Comparing methods with experiment: lattice constant a

vacancy-ordered double perovskite Rb2ZrCl6: expt.: 10.2 Å (K2PtCl6 type (J1_1)); 10.18 Å (K2PtCl6 type) | calculated: HSE 10.37 Å; r²SCAN 10.19 Å; GGA-PBE 10.47 Å
GdGa2 (P6/mmm): expt.: 4.221 Å (AlB2 type, X-ray diffraction) | calculated: GGA-PBEsol 4.188 Å
Rb2PdC2 (P-3m1): expt.: 5.36 Å (295 K, synchrotron powder diffraction) | calculated: r²SCAN 5.392 Å; GGA-PBEsol 5.338 Å; HSE 5.421 Å; DFT-LDA 5.208 Å; GGA-PBE 5.456 Å
6H-Ba3ZnSb2O9: expt.: 5.857 Å (6-layer polytype, 295 K, powder X-ray diffraction); 5.854 Å (diffraction) | calculated: GGA-PBEsol 5.831 Å; DFT-LDA 5.767 Å; BLYP 6.006 Å; r2SCAN+rVV10 5.839 Å; GGA-PBE 5.922 Å; HSE 5.863 Å; r²SCAN 5.865 Å; HSEsol 5.8 Å
KCo2As2 (I4/mmm): expt.: 3.813 Å (ThCr2Si2-type body-centred tetragonal, single crystal, 300 K, single-crystal XRD) | calculated: r²SCAN 3.739 Å
NaInO2 (R-3m): expt.: 3.235 Å (rhombohedral delafossite, hexagonal setting) | calculated: revPBE 3.308 Å; B3LYP 3.271 Å; HSE 3.238 Å; GGA-PBEsol 3.245 Å; r²SCAN 3.241 Å; GGA-PBE 3.283 Å; PBE0 3.237 Å; DFT-LDA 3.207 Å
spinel MnTi2O4: expt.: 8.63 Å (spinel, approximate value, from solid solution study); 8.6 Å (spinel, powder) | calculated: PBE+U 8.651 Å; r²SCAN 8.567 Å; GGA-PBEsol 8.465 Å
C3H9In (P42/n): expt.: 13.045 Å (100 K, diffraction) | calculated: rVV10 12.99 Å